Computed values

Task: estimate the LDA result for the (010) surface of CaYCuTe3 [P21/m] (8.4 Å film).
Answer: valence band maximum below the vacuum level 5.0 eV

Task: estimate the BEEF-vdW result for SrAg₂Te₂ (strontium silver telluride) [I4/mmm].
Answer: V/N 29 Å³/atom

Task: estimate the N12-SX result for a Cl_F center (site 3 of 4) in BaMgF₄ (barium magnesium fluoride) [Cmc2₁] (doped with 6.25% chlorine).
Answer: calculated max. energy gap near E_F 7.926 eV and calculated energy gap between occupied and unoccupied states 7.926 eV
Experiment gives undoped BaMgF4 (Cmc21) an optical gap of 9.5 eV (absorption onset from transmission and excitation spectra).

Task: estimate the LDA result for a sheet of TiSTe [P2/m] (1 layer).
Answer: vacuum work function 5.2 eV

Q: What does MACE-MPA-0+D3(BJ) (machine-learned potential) give for Bi3SbGe2O10 [P1]?
A: The v_t (polycrystal) is 2.321 km/s and the Debye temperature derived from elastic moduli is 313.0 K.

Q: What does PBEsol give for Cd8SeSTe6 [Pm]?
A: The energy relative to the composition-weighted average of Cd₄STe₃ and Cd₄SeTe₃ in their R3m forms is -0.412 meV atom⁻¹.

Task: estimate the WC result for Cl substituting for S in Y2SiS [I41/amd] (25% Cl).
Answer: density of states within about 0.4 eV of the Fermi energy 0.216 states/eV per atom

Task: estimate the HSEsol result for Hf2NbAg [P4/mmm].
Answer: density of states within about 0.4 eV of the Fermi energy 0.819 states/eV per atom

Task: estimate the SCAN+rVV10 result for ZrNb2N3 [R32].
Answer: density of states within about 0.4 eV of the Fermi energy 0.329 states/eV per atom

Task: estimate the r2SCAN result for CsK₂Cr₃Te₆ (cesium potassium chromium telluride) [C2/m].
Answer: formation energy per atom -0.8 eV per atom

Task: estimate the LDA+SOC result for the (0001) surface of CrRu3 [P63/mmc] (6.3 Å film) (remark: doubtful).
Answer: vacuum work function 5.2 eV

Q: What does r2SCAN give for a (112̄0)-oriented surface of CuZnOS [P3m1] (6.6 Å thick layer)?
A: The vacuum work function is 5.8 eV.

Q: What does r2SCAN+SOC give for a neutral Laᵢ center in SrLaCoH₆ (strontium lanthanum cobalt hydride) [F4̄3m] (supercell of 36 atoms)?
A: The density of states within about 0.4 eV of the Fermi energy is 0.181 states/eV per atom, the highest spin moment of any atom is 1.456 μB and the largest magnitude of the atomic orbital moment μ_L is 0.047 μB.

Q: What does LDA give for a (101̄0)-oriented surface of ZnTe (zinc telluride) [P6₃mc] (3.7 Å thick layer) (remark: doubtful: it includes the strain energy of another functional's geometry)?
A: The E_surf is 0.3 J/m^2.
Measurements on ZnTe (F-43m) find a surface energy of 0.56 J/m² ((110) face, fracture energy, fracture experiments).

Task: estimate the HSE06 result for HfZrPd2Ge4 [P4mm].
Answer: calculated VBM–CBM gap 0.0 eV

Task: estimate the PBEsol result for the (11-20) surface of CdS [R3m] (4.1 Å film).
Answer: E_surf 0.4 J/m^2